Calculated properties

DFT (r2SCAN) predicts that ordered In0.5Ga0.5S [P-6m2, #187] (at the lattice parameters of InGaSe2) has a calculated band gap Eg of 0.92 eV.

rev-vdW-DF2 predicts that PbSnCO [P3m1] has a ΔHf of 0.01 eV atom⁻¹.

DFT (PBE) predicts that Pb2AlTaO6 [P4/mmm, #123] (under biaxial strain of -1% in the (001) plane) has a calculated band gap Eg of 1.65 eV.

When MnFeCoSn (F-43m) is measured, the saturation moment per atom is 1.025 μB (5 K, SQUID-VSM magnetometry). DFT (PBEsol) gives MnFeCoSn [F-43m, #216] a magnetic moment of 1.02 μ_B/atom.

PBE+D3(BJ) gives 3R-WS2 [R3m] (-1.6% uniaxial strain along [11-20]) a lowest zone-centre optic mode frequency (negative when imaginary) of 295.7 cm⁻¹.

PET-OMat-S (machine-learned potential) gives Mn2NiAu [P4/mmm, #123] an atomic volume of 14.3 A^3/atom.

DFT (r2SCAN) gives YTi2NbO8 [I-4, #82] a calculated band gap Eg of 2.86 eV.

DFT (PBEsol) predicts that WRuIr2O8 [Pmmm, #47] (remark: doubtful: it includes the strain energy of another functional's geometry) has a ΔHf of -1.20 eV atom⁻¹.